First-principles data

[HSE06 with spin-orbit coupling] Bi2Ge2S5 (#164): calculated E_gap = 0.61 eV
[r2SCANh] TiMg4N4 (#2): calculated E_gap = 2.87 eV
[r2SCAN+rVV10] ordered Mg0.25Cd0.75Te (#215): calculated E_gap = 1.63 eV
[HSE] calcite-type InBO3 (#167): calculated E_gap = 4.70 eV; vs experiment: band gap = 5.4 eV (powder)
[HSE] BeZn4S5 (#119): calculated E_gap = 3.67 eV
[DD-r2SCANH with spin-orbit coupling] AlInO3 (#148): calculated E_gap = 5.63 eV
[DD-r2SCANH with spin-orbit coupling] Ga2Si2O7 (#14): calculated E_gap = 7.80 eV
[HSE] Hg8Te7Se (F-43m): calculated E_gap = 0.00 eV
[HSE] ZrCu2Se3 (#12): calculated E_gap = 1.00 eV
[DD-r2SCANH with spin-orbit coupling] AuK3O (#221): calculated E_gap = 2.13 eV
[HSE] clinopyroxene MgGeO3 (C2/c): calculated E_gap = 4.61 eV; vs experiment: MgGeO3 (Pbca): optical gap = 5.68 eV (polycrystal, 295 K, diffuse reflectance)
[DD-r2SCANH with spin-orbit coupling] sulvanite-type NbCu3Te4: calculated E_gap = 1.50 eV
[HSE] InGaAl2O6 (C2/c): calculated E_gap = 3.56 eV
[PBE0] ZrLaSbO6 (#149): calculated E_gap = 5.90 eV
[HSE] Ag2Sr5O8 (#71): calculated E_gap = 2.95 eV
[HSE] Ti4SrO9 (#85): calculated E_gap = 4.69 eV
[r²SCAN] beta-quartz SiO2: calculated E_gap = 6.30 eV; vs experiment: SiO2 (amorphous, fused silica): band gap = 9.0 eV (298 K)
[r²SCAN] In2Ge2O7 (Fd-3m): calculated E_gap = 2.07 eV; vs experiment: In2Ge2O7 (C2/m): band gap = 4.43 eV
[r2SCAN+rVV10] RhBiTe (#198): calculated E_gap = 0.24 eV
[DD-RSH-CAM with spin-orbit coupling] K2SeS2 (#36): calculated E_gap = 2.79 eV
[r²SCAN] InMg2N (#194): calculated E_gap = 0.00 eV
[HSE] 2H beta-GaSe: calculated E_gap = 1.71 eV; vs experiment: band gap = 2.04 eV (hexagonal)
[HSE] Pm2SiO4Se (#57) (remark: 4f levels left out): calculated E_gap = 3.65 eV
[G0W0 with spin-orbit coupling] chalcopyrite GaAgTe2: calculated E_gap = 1.19 eV; vs experiment: band gap = 1.32 eV (chalcopyrite, 300 K)